Calculated properties

When TaPt (P4/mmm) is calculated with DFT-LDA, the volume per atom is 15.6 Å³/atom.
When BaScAl (P4/nmm) is calculated with HSE06 hybrid DFT, the volume per atom is 33.3 Å³/atom.
When Cu7P (Fm-3m) is calculated with DFT (PBEsol), the volume per atom is 11.4 Å³/atom.
When fluorite-type PtGa₂ (Fm3̄m) (+2% uniaxial strain along [001]) is calculated with r2SCAN meta-GGA, the volume per atom is 17.4 Å³/atom. In the lab, unstrained PtGa2 (Fm-3m) shows a volume of 17.21 Å³/atom (diffraction).
We ran DFT (PBEsol) on ordered Cd₀.₂Zn₀.₈O (R3m) (+3% biaxial strain in the (0001) plane) and found that its volume per atom is 12.9 Å³/atom.
We ran PET-OMat-S+D3(BJ) (machine-learned potential) on ordered In₀.₅Ga₀.₅BN₂ (Amm2) (+2.4% uniaxial strain along [010]) and found that its volume per atom is 9.4 Å³/atom.
We ran SG4 on Ba4ZnCd (P2/m) and found that its volume per atom is 42.5 Å³/atom.
We ran rVV10 on FrBiF₆ (R3̄) and found that its volume per atom is 18.9 Å³/atom.